Computed values

Within HSE, monoclinic ditantalum pentoxide (C2/m, no. 12) (remark: doubtful: two programs disagree under PBEsol) is found to have a mean atomic volume of 18.0 A^3/atom. In the lab, Ta2O5 (Pmmm) shows a volume of 12.73 Å³/atom (diffraction). triclinic LaNiCu2 (P-1, no. 2) was studied in GGA-PBEsol, where its mean atomic volume equals 16.5 A^3/atom. Within SevenNet-l3i5 (machine-learned potential), orthorhombic LaPtGa2Ge (Fmm2, no. 42) is found to have a mean atomic volume of 20.4 A^3/atom. Y6RhZn5 (Cmmm) was studied in r²SCAN, where its mean atomic volume equals 22.1 A^3/atom. Within EAM (force field), trigonal TaW4Mo (P-3m1, no. 164) is found to have a mean atomic volume of 16.2 A^3/atom. Within PET-MAD-S 1.6+D3(BJ) (machine-learned potential), monoclinic BaSr5Au4Zn4As8 (C2/m, no. 12) is found to have a mean atomic volume of 23.9 A^3/atom. tetragonal Sr4AgPtPd6Al8 (I-42m, no. 121) was studied in r²SCAN, where its mean atomic volume equals 20.3 A^3/atom. tetragonal BeGeAs2 (I-42d, no. 122) was studied in GGA-PBEsol, where its mean atomic volume equals 19.7 A^3/atom.